Calculated properties

Compound & Space group & System & Functional & Result & lab value \\
\hline
Ca2VO4Cl & Pbcm, no. 57 & neutral Va_O & r2SCAN & ΔM_tot per vacancy 0.00 μ_B & - \\
α-GeSe & - & start: r²SCAN & G0W0 from r2SCAN & smallest direct energy gap from single-shot GW with r²SCAN orbitals and eigenvalues 1.50 eV; E_g,dir − E_g (G0W0 on r2SCAN) 0.31 eV & smallest direct gap = 1.15 eV (single crystal, room-temperature absorption) \\
Na2CaNi & Cmcm, no. 63 & - & r2SCAN & volume per atom 30.0 Å³/atom & - \\
SiOS3 & I-4, no. 82 & N_O & r2SCAN+rVV10, against HSE06's band edges & donor ionization energy ΔE_D from the conduction band edge 2.75 eV; acceptor transition level relative to the valence band maximum 1.18 eV; deepest defect energy level (above the VBM or below the CBM, whichever is closer) 1.18 eV; acceptor-related photoluminescence band maximum ħω_max 2.28 eV; classical capture barrier 4.13 eV & - \\